First-principles data

r2SCAN-L predicts that NbTiGeSi3 (C2) (remark: doubtful: it includes the strain energy of another functional's geometry) has a formation energy of -0.38 eV per atom.
MACE-MPA-0 (machine-learned potential) gives Zn2SnSiAs2P2 (P1) a transverse wave speed c_T in a polycrystalline solid of 2.679 km/s and an elastic-constant Debye temperature T_D of 314.6 K.
GFN1-xTB (tight binding) predicts that tetragonal SnGeSi₄ (I4̄m2) has a bulk modulus of 79 GPa.
PET-MAD-S 1.6 (machine-learned potential) gives triclinic RbScTeSe (P1) a bulk modulus of 36 GPa.
r2SCAN gives trigonal MgCdSSe (P3m1) (-1.5% equibiaxial strain in (0001)) a strain component in the direction normal to (0001) of 1.307 %.
r2SCAN+rVV10 predicts that hexagonal hafnium ditelluride (P6₃mc) has a lowest optical phonon frequency at Γ (imaginary shown as negative) of 16.27 1/cm.
QSGW predicts that ZnAl2SiN4 (Pm) has a theoretical E_g of 5.11 eV.
PBEsol gives brownmillerite Sr2In2O5 (Ima2) (-1% uniaxial strain along [001]) (remark: without LO-TO splitting) a highest Γ-point phonon frequency of 673 1/cm.
PET-OMAD-S (machine-learned potential) gives hexagonal SiGe (P6̄m2) (remark: without LO-TO splitting) a highest Γ-point phonon frequency of 447 1/cm. Experimentally, Si0.5Ge0.5 (diamond-type random alloy, Fd-3m) has a highest zone-centre phonon of 490 cm⁻¹ (film, 300 K, Raman scattering).
optB88-vdW predicts that monoclinic Hf₃S₄Se₂ (Cm) (remark: doubtful: it includes the strain energy of another functional's geometry) has a formation energy of -1.66 eV per atom.
HSE06 gives HgSiS (Pmn21) (remark: doubtful: it relaxed to a cell whose proportions differ from the given one's by over 8%) a G_VRH of 10.91 GPa, an isotropic Young's modulus in the Voigt–Reuss–Hill (VRH) scheme of 26.89 GPa, a Hill-averaged Poisson ratio of 0.233, a polycrystalline longitudinal sound velocity of 2.289 km/s, a transverse wave speed c_T in a polycrystalline solid of 1.351 km/s and an elastic-constant Debye temperature T_D of 154.2 K.
PBEsol predicts that tetragonal Fr₂AsCl₅ (I4mm) (+1.5% equibiaxial strain in (001)) has a theoretical E_g of 3.19 eV.
TM gives trigonal CsYHgF₆ (P312) (uniaxial strain ε = +2% along [0001]) a volume of 22.1 Å³/atom.
r2SCAN+rVV10+SOC gives orthorhombic SrCuZn₂Sn (Imm2) (in the SrAuZn₂Sn lattice) a density of states within about 0.2 eV of the Fermi energy of 0.449 states/eV per atom.
r2SCAN predicts that tetragonal CoPdCu₂N (P4/mmm) (remark: without LO-TO splitting) has a highest Γ-point phonon frequency of 682 1/cm.
r2SCAN predicts that Fr3LaF6 (I4/m) has a theoretical minimum direct band gap of 5.880 eV.
EAM (force field) predicts that CoCu8 (I4/mmm) (remark: without LO-TO splitting) has a highest Γ-point phonon frequency of 246 1/cm.
LDA gives cubic Ba₂TiGeO₆ (Fm3̄m) a volume of 12.0 Å³/atom.
PET-MAD-S 1.6 (machine-learned potential) predicts that rhombohedral MgZnSe₂ (R3̄m) (+1% equibiaxial strain in (0001)) has a strain energy per atom of 1.760 meV atom⁻¹ and a mean in-plane stress (negative in compression) of 1.419 GPa.
SevenNet-0 (machine-learned potential) gives Sr2CaCu (P4mm) (remark: without LO-TO splitting) a highest Γ-point phonon frequency of 151 1/cm.
PBEsol predicts that trigonal Mn₆N (P3̄1m) (+0.8% equibiaxial strain in (0001)) (remark: without LO-TO splitting) has a highest Γ-point phonon frequency of 681 1/cm.
AM05 gives Pt2Pd3Cu (P4/mmm) a density of states within about 0.4 eV of the Fermi energy of 1.383 states/eV per atom.
PBEsol gives tetragonal Cu₂ZnPbSe₄ (I4̄) (at p = 6 GPa) a density of states within about 0.2 eV of the Fermi energy of 0.235 states/eV per atom.
PBEsol gives tetragonal BaZn₃Si (I4mm) an elastic stiffness coefficient c33 of 87.03 GPa, an elastic stiffness coefficient c44 of 53.46 GPa, a directionally averaged bare plasma frequency of 5.002 eV, a basal-plane Drude plasma energy ħω_p of 5.051 eV, a Drude plasma energy ħω_p along the c axis of 4.902 eV and a ρ_0λ averaged over transport directions of 14.24 10⁻¹⁶ Ω m².
SevenNet-l3i5 (machine-learned potential) gives HfTaNbAu (F-43m) (remark: without LO-TO splitting) a highest Γ-point phonon frequency of 160 1/cm.
r2SCAN+rVV10 predicts that orthorhombic FeGa₂ (Fddd) has a volume of 12.7 Å³/atom.
LDA predicts that tetragonal sodium azide (I4/mcm) has a hole effective mass m_h* harmonically averaged over directions of 1.487 mₑ, a G_VRH of 24.31 GPa, an isotropic Young's modulus in the Voigt–Reuss–Hill (VRH) scheme of 61.27 GPa, an elastic stiffness coefficient c11 of 91.16 GPa and an elastic stiffness coefficient c12 of 48.54 GPa.
MS2 gives rhombohedral PbSiCSn (R3m) a density of states within about 0.2 eV of the Fermi energy of 0.279 states/eV per atom and a Fermi-surface average of v_F of 9.438 10⁵ m/s.
QSGW predicts that cubic barium calcium tungstate (Fm3̄m) has a theoretical E_g of 5.43 eV. In the lab, Ba2CaWO6 (I4/m) shows a band gap of 3.6 eV (powder, diffuse reflectance).
r2SCAN+D3(BJ) predicts that CdI2-type vanadium diiodide (P3̄m1) (uniaxial strain ε = -1.5% along [11̄00]) has a max. atomic spin moment m_s of 2.808 Bohr magnetons, a strain energy per atom of 1.275 meV atom⁻¹ and an axial stress under uniaxial loading (tensile positive) of -0.843 GPa.
PBEsol predicts that monoclinic Tl₂ZrCl₄IBr (Cm) has a G_VRH of 3.69 GPa, an isotropic Young's modulus in the Voigt–Reuss–Hill (VRH) scheme of 10.00 GPa, a maximum zone-centre vibrational frequency of the computational cell of 306.4 1/cm, a formation energy referenced to the C2/m phases of Tl₂ZrCl₄Br₂ and Tl₂ZrCl₄I₂ of 1.687 meV atom⁻¹, a Hill-averaged Poisson ratio of 0.356 and a polycrystalline longitudinal sound velocity of 1.794 km/s.
PET-MAD-S 1.6 (machine-learned potential) gives Ti2CN4 (P-3m1) an elastic stiffness coefficient c44 of 20.39 GPa, a Hill-averaged Poisson ratio of 0.426, a polycrystalline longitudinal sound velocity of 7.684 km/s, a transverse wave speed c_T in a polycrystalline solid of 2.755 km/s and an elastic-constant Debye temperature T_D of 425.1 K.